DFT results

Crystal & Symmetry & System & Method & WF [eV] & experiment \\
\hline
InSe & Pnnm & (010) surface, 16.7 Å film & PW91 & 4.47 & InSe (R3m): work function = 4.5 eV ((001) face, XPS secondary-electron cutoff) \\
WGeSi & Cmcm, No. 63 & (010) slab, 4.0 Å thick layer & PW91 & 4.33 & - \\
PdTeSe & C2/m, No. 12 & (001) slab, 17.3 Å thick layer & PBE & 4.69 & - \\
RuIr3O8 & Cmmm & (100) surface, 9.5 Å film & PBEsol & 5.91 & - \\